compound & space group & theory & result & expt. \\
\hline
Rh$_{3}$InNa$_{4}$O$_{8}$ & R$\bar{3}$m & hybrid DFT (HSE06) & calculated band gap 3.18 eV & - \\
HTB-iron(III) fluoride & - & r2SCAN+U & volume per atom 14.9 Å^3/atom & FeF3 (R-3c): volume 12.98 Å³/atom (diffraction) \\
C14H24Cu2O18 & P-1 & r2SCAN+rVV10 & electron density-of-states effective mass 9.2 m_e; conduction band effective density of states N$_{c}$ at 300 K 7e+20 cm^-3; E(next same-spin CB) − E(lowest CB) 0.00 eV; separation between the spin-up and spin-down conduction band minima 0.92 eV; m$_{h}$ 36 m_e; hole density-of-states effective mass 10 m_e & - \\
Sn$_{2}$CoLa$_{5}$ & Pbam & DFT (r2SCAN) & NN La–Co separation 2.55 Å; NN La–Sn separation 3.31 Å & - \\
Al$_{8}$Mo$_{2}$Si & C2/m & DFT (r2SCAN) & R at λ = 450 nm 53 %; R at λ = 550 nm 51 %; R at λ = 633 nm 50 %; R at λ = 650 nm 49 % & - \\
K$_{2}$AuI$_{5}$O$_{15}$ & Cmc2$_{1}$ & DFT (r2SCAN) & electron density-of-states effective mass 5.2 m_e; conduction band effective density of states N$_{c}$ at 300 K 3e+20 cm^-3; gap to the next-higher conduction band 0.00 eV; m$_{h}$ 5.4 m_e; hole density-of-states effective mass 8.8 m_e; hole effective density of states (Nv) at 300 K 6.6e+20 cm^-3 & - \\
AuYSrTe$_{2}$Se & Cmcm & r2SCAN+rVV10 & hull distance 63 meV per atom; cohesive energy (E$_{coh}$) 4.45 eV per atom; ρ 6.96 g/cc; ΔH$_{f}$ (incl. SOC) -1.470 eV per atom & - \\
UCaK$_{2}$S$_{4}$ & P2/m & r2SCAN+rVV10 shifted to the HSE06 gap & calculated blueshift of the absorption onset from the bandgap 0.41 eV; direct absorption edge (α = 10 μm⁻¹) 3.25 eV; optical absorption coefficient for vertical transitions at a wavelength of 589 nm 0.00 per μm; ideal solar cell efficiency for a 0.5 μm thick absorber with direct absorption only 5.6 % & - \\
FrMnSe$_{2}$O$_{8}$ & C2/m & r2SCAN+U & hull distance 0.0 meV per atom; ρ 4.44 g/cc; ΔH$_{f}$ (incl. SOC) -1.283 eV per atom & - \\
Rb$_{4}$I$_{3}$Br & Cmmm & DFT (r2SCAN) & r2SCAN-calculated gap in the absence of spin-orbit effects 4.46 eV & - \\
Ir$_{5}$CrTi$_{2}$ & Pbam & DFT (r2SCAN) & absolute local spin moment on Cr including SOC 2.76 Bohr magnetons; net spin magnetic moment including spin–orbit interaction 2.95 μB per formula unit & - \\
TaAm$_{2}$CrO$_{6}$ & C2/m & r2SCAN+U & ρλ figure of merit along the worst transport axis 497 ×10⁻¹⁶ Ω m²; degree of transport spin polarisation 100 % & - \\